DFT results

PET-OMat-S (machine-learned potential) run on GaInAsBi [P3m1, No. 156] finished: volume = 31.6 Å³ per atom
PBE run on zinc-blende ZnO, uniaxially strained by -0.8% along [111] finished: volume = 12.3 Å³ per atom [experiment: unstrained ZnO (P63mc): volume 11.90 Å³/atom (293 K, diffraction)]